Calculated properties

- Ni5Mn [P-6m2, No. 187]: revTPSS (remark: doubtful: it includes the strain energy of another functional's geometry) formation energy from the elements 0.08 eV/atom
- InRhTiMg [F-43m, No. 216]: DFT (LDA) (remark: without LO-TO splitting) highest Γ-point phonon frequency 318 cm-1
- V2CdO6 [C2/m, No. 12], keeping the ZnV2O6 lattice: DFT-PBEsol (remark: without LO-TO splitting) highest Γ-point phonon frequency 982 cm-1
- Al7InN5AsP2 [Pm, No. 6], ε_[010] = -1%, uniaxial: DFT-HSE06 atomic volume 14.3 Å³/atom
- InScCu2S3Te [P1, No. 1]: DFT-PBEsol bulk modulus B 55 GPa
- AlIn3P4 [R3m, No. 160], +0.75% shear deformation between [11-20] and [0001]: DD-PBE0 calculated band gap 1.73 eV [experiment: AlIn3P4 (alloy, P63mc): band gap 2.05 eV (nanostructure, 300 K, cathodoluminescence)]
- AlAgSe2 [P4_2/m, No. 84]: DFT-r2SCAN density 4.062 g cm⁻³, average distance from each atom to its closest neighbor 2.436 Å, lattice parameter a 6.256 Å, lattice parameter c 6.116 Å, minimum distance from Ag to any other atom 2.503 Å [experiment: AlAgSe2 (chalcopyrite, I-42d): density 5.07 g/cm³ (X-ray)]
- ZnPtHf [Cmcm, No. 63]: vdW-DF2 density of states within about 0.2 eV of the Fermi energy 0.455 states/eV per atom
- GaAl2InAs2Sb2 [Pm, No. 6], biaxially strained by -1.5% in the (010) plane: DFT-r2SCAN atomic volume 26.8 Å³/atom
- L10 PtV, ε_[001] = +2%, uniaxial: DFT-r2SCAN lattice parameter a 2.672 Å, lattice parameter c 3.964 Å, density 14.43 g cm⁻³, average distance from each atom to its closest neighbor 2.672 Å, shortest Pt–neighbor distance in the first coordination shell 2.672 Å, maximum first-shell bond length around platinum 2.738 Å [experiment: unstrained PtV (P4/mmm): a = 2.694, c = 3.88 Å (diffraction)]
- GaNbTiC [P-6m2, No. 187]: DFT-PBEsol bulk modulus B 175 GPa
- CuSiO3 [Pmma], -0.5% biaxial strain in the (001) plane: vdW-DF-C09 (remark: not the ground state) maximum local spin moment 0.612 μ_B
- BaSrZn4 [Imm2]: HISS density of states within about 0.2 eV of the Fermi energy 0.469 states/eV per atom
- SiP [P-3m1, No. 164], biaxially strained by -2% in the (0001) plane: r2SCAN+D3(BJ) calculated minimum direct energy gap 2.409 eV [experiment: unstrained SiP (Cmc21): band gap 1.71 eV]
- Ta2ZrSiC2 [P6_3mc, No. 186]: DFT-HSE06 (remark: doubtful: it includes the strain energy of another functional's geometry) formation energy from the elements -0.77 eV/atom
- PtIrNiV [Pmmm, No. 47]: DFT-r2SCAN density of states within about 0.2 eV of the Fermi energy 0.761 states/eV per atom, average electron speed at the Fermi level 3.522 10⁵ m/s, spin polarisation of the electronic states near the Fermi level 15.83 %, maximum local spin moment 0.865 μ_B